First-principles data

Formula	Space group	System	Functional	Remark	Result	measured
ScTaN2O	Ima2	-	HSE	-	calculated lowest direct bandgap 2.220 eV	-
Ag4S3O3	P1	+2% biaxial strain in the (100) plane	r²SCANh	doubtful	calculated lowest direct bandgap 0.799 eV	-
magnesium metaphosphate	P-31m	-	r²SCAN+D3(BJ)-ATM	-	calculated lowest direct bandgap 7.410 eV	-
BaPbHgO2Br2	Cm	-	HSE	-	calculated lowest direct bandgap 3.883 eV	-
strontium aluminate	C2	+0.75% biaxial strain in the (010) plane	MGGAC	-	calculated lowest direct bandgap 5.376 eV	unstrained SrAl2O4 (P21): optical gap = 6.5 eV (onset of fundamental absorption in VUV spectra)
ordered Cd0.5Mg0.5S	Pmn2_1	+1.2% uniaxial strain along [001]	GGA-PBEsol	-	calculated lowest direct bandgap 1.896 eV	-
Hf3Pt2SSe9	P3m1	+0.5% uniaxial strain along [1-100]	HSE	-	calculated lowest direct bandgap 1.612 eV	-
zinc blende aluminum antimonide	-	+1.6% biaxial strain in the (110) plane	TASK	-	calculated lowest direct bandgap 2.581 eV	unstrained AlSb (F-43m): smallest direct gap = 2.22 eV (300 K, optical)
aluminium phosphide	P4_2/mnm	+3% biaxial strain in the (100) plane	evGW@r²SCAN	-	calculated lowest direct bandgap 2.515 eV	unstrained AlP (cubic, F-43m): smallest direct gap = 3.6 eV (4.2 K, at Γ point)
B4N3P	Cm	-	vdW-DF2	-	calculated lowest direct bandgap 1.822 eV	-
BaPb3O4	I4mm	-	DFT-LDA	-	calculated lowest direct bandgap 2.303 eV	-
ordered Hf0.5Zr0.5O2	Pmn2_1	-	HSE	-	calculated lowest direct bandgap 4.657 eV	-
RbMg4P2Sb	P4/mmm	-	MVS	-	calculated lowest direct bandgap 1.849 eV	-
GaAl4P2As3	I-4m2	+1.5% uniaxial strain along [110], other dimensions held	LMBJ	-	calculated lowest direct bandgap 2.196 eV	-
wurtzite InP	P63mc	+1.5% uniaxial strain along [1-100], other dimensions held	HSE	-	calculated lowest direct bandgap 1.360 eV; strain energy 1.958 meV atom⁻¹; uniaxial stress σ (positive in tension) 1.770 GPa	InP (P63mc): band gap = 1.42 eV (nanostructure, 300 K, photoluminescence)
BaAlGaB2O7	R3	-1.2% uniaxial strain along [11-20]	DD-RSH-CAM	-	calculated lowest direct bandgap 8.916 eV	-
BaIn2Te4	Cccm	-	r²SCANh+SOC	-	calculated lowest direct bandgap 1.865 eV	-
CdGaSbSe	R3m	-	GGA-PBEsol	doubtful: the gap is so narrow that the bands may be crossed or inverted	calculated lowest direct bandgap 0.101 eV	-
NaAcSeTe	R3m	-	BEEF-vdW	-	calculated lowest direct bandgap 2.553 eV	-
wolframite-type scandium tantalate	-	-	HSE	-	calculated lowest direct bandgap 5.837 eV	-
CuInGeS4	I-4	+1% biaxial strain in the (100) plane	DD-RSH-CAM	-	calculated lowest direct bandgap 2.913 eV	-
NaBiSe2	R-3m	-	HSE	-	calculated lowest direct bandgap 1.891 eV	-
ZrHfGeS6	P3m1	on the lattice of ZrTiGeS6	MVS	-	calculated lowest direct bandgap 1.768 eV	-
Sr3Bi2S4Te2	R-3m	-	DFT-LDA	-	calculated lowest direct bandgap 0.951 eV	-
Al2Ga2NAs3	Pmm2	-	HSE	-	calculated lowest direct bandgap 0.910 eV	-
NaLi4NBr2	R-3m	-	DFT-LDA	-	calculated lowest direct bandgap 1.392 eV	-
spinel tin(IV) nitride	-	-	HSE	-	calculated lowest direct bandgap 1.648 eV	band gap = 1.6 eV (powder, soft X-ray absorption and emission spectroscopy)
InAl2NP2	I-4m2	-4.5% uniaxial strain along [001], other dimensions held	r²SCAN	-	calculated lowest direct bandgap 1.007 eV	-
ordered Sc0.75Al0.25N	I4/mmm	at 5 GPa	r²SCAN	-	calculated lowest direct bandgap 0.735 eV	-
Al2AsPSe6Te2	P1	on the lattice of Ga2AsPSe6Te2	GGA-PBEsol	-	calculated lowest direct bandgap 0.693 eV	-
Au2CaSiTe4	I-42m	-	HSE	-	calculated lowest direct bandgap 1.145 eV; reciprocal of the direction-averaged inverse hole effective mass 0.341 m_e	-
ScIn2AlN4	I-4	-	CAM-B3LYP	-	calculated lowest direct bandgap 5.932 eV	-